Crystal & Space group & Case & Method & Remark & Result & measured \\
\hline
Sc$_2$YAl$_2$N$_5$ & No. 12 & - & rev-vdW-DF2 & - & heat of formation -1.70 eV per atom & - \\
ordered Sn$_{0.2}$Si$_{0.8}$C & No. 160 & - & GFN1-xTB (tight binding) & - & bulk modulus B 200 GPa & - \\
GeC (germanium carbide) & No. 160 & - & r2SCAN+rVV10 & - & heat of formation 0.32 eV per atom & - \\
InN (indium mononitride) & - & - & DFT (LDA) & without LO-TO splitting & maximum zone-center phonon frequency (no LO-TO splitting) 582 cm⁻¹ & InN (F-43m): highest zone-centre phonon = 457 cm⁻¹ (film, Raman scattering) \\
PbSnSSe & Pm & -3% biaxial strain in the (001) plane & rev-vdW-DF2 & doubtful: the gap is so narrow that the bands may be inverted & orientationally averaged effective hole mass (harmonic average) 0.353 m_0 & - \\
InVP2Br2 & P-6m2 & -2% uniaxial strain along [1-100] & DFT (LDA) & - & atomic volume 21.7 A^3/atom & - \\
TiP2S6 & Fdd2 & - & DFT (r2SCAN) & - & theoretical smallest direct gap 1.731 eV & - \\
Y$_3$InAlN$_5$ & No. 8 & - & DFT (PBE) & - & theoretical smallest direct gap 1.890 eV & - \\
BC8 germanium & - & - & DFT (PBEsol) & - & atomic volume 21.1 A^3/atom & Ge (Fd-3m): volume = 22.63 Å³/atom (diffraction) \\
La2CoO4 & I4/mmm & +2% biaxial strain in the (001) plane & DFT (PBEsol) & doubtful & total energy per atom referenced to zero strain 7.674 meV atom⁻¹ & - \\
ordered Ge$_{0.5}$Sn$_{1.5}$SiN$_4$ & No. 5 & (001) in-plane biaxial strain of -1.5% & DFT (PBEsol) & - & theoretical smallest direct gap 1.253 eV & - \\
ordered W$_{0.5}$Mo$_{0.5}$O$_3$ & No. 191 & - & PBE0@PBE & - & theoretical smallest direct gap 2.475 eV & - \\
B2 AuMg & No. 221 & - & DFT (PBE) & without LO-TO splitting & maximum zone-center phonon frequency (no LO-TO splitting) 189 cm⁻¹ & - \\
ordered Hf$_{0.5}$Zr$_{0.5}$C & No. 74 & - & DFT (PBEsol) & - & calculated density 9.759 g/cc; avg. NN distance r$_{NN}$ 2.317 angstrom; unit-cell parameter a 6.564 angstrom; unit cell dimension b 9.282 angstrom; unit cell dimension c 6.563 angstrom & - \\
In2GaAlO6 & Cm & +4.5% biaxial strain in the (001) plane & HSE06@PBE & - & theoretical smallest direct gap 3.024 eV & - \\
GaAlNAs & P3m1 & +2.4% uniaxial strain along [11-20] & DFT (PBEsol) & - & atomic volume 16.2 A^3/atom & - \\